Simulation summary

When the (11-20) surface of trigonal GeSiSn in P3m1 (H-passivated thin film, t = 4.2 Å) is calculated with DFT-r2SCAN, the electron affinity χ is 2.9 eV. We ran HSE06@PBE on the (010) surface of monoclinic AlAs2Ga3P2 in Cm (4.0 Å thick) and found that its electron affinity χ is 3.4 eV. As measured, SnS2 (P-3m1) has an electron affinity of 4.2 eV. We ran PBE+D3(BJ) on a 2D sheet of 2H-stannic sulfide (1 ML) and found that its electron affinity χ is 5.2 eV. We ran HSE06@PBE on the (110) surface of Pb3S2Se in I4/mmm (6.1 Å film) and found that its electron affinity χ is 2.9 eV. We ran HSE06@PBE on a 2D sheet of trigonal Ga2SSe in P3m1 (3L) (remark: doubtful) and found that its electron affinity χ is 3.4 eV. We ran DFT (LDA) on the (100) surface of monoclinic Li2HfO3 (lithium metahafnate) in C2/m (14.0 Å thick) and found that its electron affinity χ is 2.1 eV. When the (11-20) surface of rhombohedral MgPbSSe in R3m (8.1 Å thick) is calculated with DFT-PBE, the electron affinity χ is 3.3 eV. When a 2D sheet of trigonal H2Mg2O3 in P-3m1 (3L) is calculated with DFT-r2SCAN, the electron affinity χ is 0.5 eV. We ran PBE+D3(BJ) on a 2D sheet of monoclinic PtSe8Sn2Zr in P2/m (1 ML) and found that its electron affinity χ is 5.4 eV. We ran DFT-r2SCAN on the (100) surface of Cd5S2Se2Te in Imm2 (8.6 Å film) and found that its electron affinity χ is 4.0 eV. As measured, GeTe (R3m) has an electron affinity of 4.2 eV (2e+20 carriers per cm³, from Al-Al2O3-GeTe junction, tunnelling). We ran PW91 on the (10-10) surface of hexagonal GeTe (germanium(II) telluride) in P6_3/mmc (7.4 Å thick) and found that its electron affinity χ is 4.2 eV. In the lab, V2O5 (Pmmn) shows an electron affinity of 6.46 eV. We ran PBE+D3(BJ) on a sheet of β-V2O5 in P21/m (2 layers) and found that its electron affinity χ is 7.3 eV. When a (001) slab of SnO2 (tin(IV) oxide) (with a thickness of about 8 Å) is calculated with DFT (LDA), the electron affinity χ is 6.3 eV. We ran r²SCAN+SOC on the (0001) surface of alpha-quartz GeO2 in P3121 (9.5 Å film) and found that its electron affinity χ is 4.7 eV. Experimentally, InSb (F-43m) has an electron affinity of 4.59 eV. We ran DFT-PBE on the (10-10) surface of wurtzite indium monoantimonide (16.2 Å thick) and found that its electron affinity χ is 4.2 eV. When a 2D sheet of orthorhombic MoSe4W in Pmma (2L) is calculated with DFT (LDA), the electron affinity χ is 4.2 eV. We ran HSE06@PBE on the (11-20) surface of trigonal AlGaInP3 in P3m1 (8.0 Å thick) and found that its electron affinity χ is 3.8 eV. When the (111) surface of diamond-cubic Ge in Fd-3m (16.6 Å film, hydrogen-capped) is calculated with HSEsol, the electron affinity χ is 4.0 eV. When the (001) surface of BaLa2HfO6 in P21/c (8.7 Å film) is calculated with DFT-PBEsol, the electron affinity χ is 1.1 eV. As measured, BN (cubic, F-43m) has an electron affinity of -0.3 eV. When the (11-20) surface of w-boron nitride (12.8 Å thick) is calculated with HSE06@PBE, the electron affinity χ is 2.1 eV. We ran HSE06@PBE on the (010) surface of monoclinic Ge2STe in Cm (6.0 Å thick) and found that its electron affinity χ is 4.0 eV. When a (100) slab of Ga2O3 (gallium sesquioxide) (≈12 Å thick, Ga → Al substitution at the outermost Ga sites) is calculated with HSE06@PBE, the electron affinity χ is 3.8 eV. We ran PW91 on the (010) surface of beta-AsLiSe2 (13.5 Å thick) and found that its electron affinity χ is 4.5 eV. When a 2D sheet of 3R-MoSSe in R3m (3L) is calculated with PBE+D3(BJ) (remark: doubtful), the electron affinity χ is 5.4 eV. When the (010) surface of orthorhombic O8PbSn3 in Cmmm (10.4 Å thick) is calculated with PBEsol0, the electron affinity χ is 6.9 eV. When the (100) surface of monoclinic ZrTiO4 (zirconium titanate) in C2/m (10.1 Å thick) is calculated with DFT-PBE, the electron affinity χ is 4.0 eV. We ran DFT-HSE06 on a 2D sheet of Cd2PS6Sb (remark: doubtful) and found that its electron affinity χ is 4.1 eV. When a neutral vacancy on the Te sublattice (V_{Te}) (next to 1 Bi and 2 Sc) in a sheet of BiScSeTe2 (20-atom supercell) is calculated with DFT-PBE (remark: doubtful), the electron affinity χ is 4.7 eV. When the (010) surface of orthorhombic AlAs3Ga2 in Imm2 (12.1 Å thick) is calculated with PBE+D3(BJ), the electron affinity χ is 4.2 eV. We ran DFT (LDA) on the (11-20) surface of trigonal Cd3Se4Zn in P3m1 (10.5 Å thick) and found that its electron affinity χ is 4.4 eV. We ran WC on the (11-20) surface of trigonal BeS2SeZn2 in P3m1 (7.5 Å thick) and found that its electron affinity χ is 3.3 eV. Experiment gives AlAs (F-43m) an electron affinity of 3.5 eV (approximate value). When the (110) surface of zinc-blende AlAs in F-43m (12.2 Å film) is calculated with DFT-PBEsol, the electron affinity χ is 4.5 eV.